With DFT (LDA), we obtain for LaSnBi (Cmcm) (compare: elements) a LDA equilibrium volume of 29.31 A^3/atom and a LDA formation energy of -0.785 eV/atom. With DFT (LDA), we obtain for Cr5S8 (C2/m) (compare: elements) a LDA equilibrium volume of 14.15 A^3/atom, a LDA formation energy of -0.790 eV/atom and a maximum local magnetic moment (LDA) of 1.80 μ_B. Calculations on CoHf2N2 (I4/mmm) (compare: mixture) with DFT (LDA) yield a LDA equilibrium volume of 11.13 A^3/atom, a LDA formation energy of -1.722 eV/atom and a maximum local magnetic moment (LDA) of 0.00 μ_B. With DFT (LDA), we obtain for ZrPd (Cmcm) (compare: elements) a LDA equilibrium volume of 18.06 A^3/atom and a LDA formation energy of -0.683 eV/atom. As measured, ZrPd (Cm) has a formation enthalpy of -122.6 kJ/mol (high-temperature mixing calorimetry at 1400 K). With DFT (LDA), we obtain for Ni3InGe2 (P6/mmm) (compare: mixture) a LDA equilibrium volume of 14.13 A^3/atom and a LDA formation energy of -0.350 eV/atom. With DFT (LDA), we obtain for Ti6N5 (C2/m) (compare: elements) a LDA equilibrium volume of 9.88 A^3/atom and a LDA formation energy of -2.061 eV/atom. Calculations on Fe7InN2 (Fm-3m) (compare: mixture) with DFT (LDA) yield a LDA equilibrium volume of 10.11 A^3/atom, a LDA formation energy of -0.112 eV/atom and a maximum local magnetic moment (LDA) of 2.95 μ_B. With DFT (LDA), we obtain for Ti4N5 (I4/m) (compare: mixture) a LDA equilibrium volume of 9.74 A^3/atom and a LDA formation energy of -1.864 eV/atom.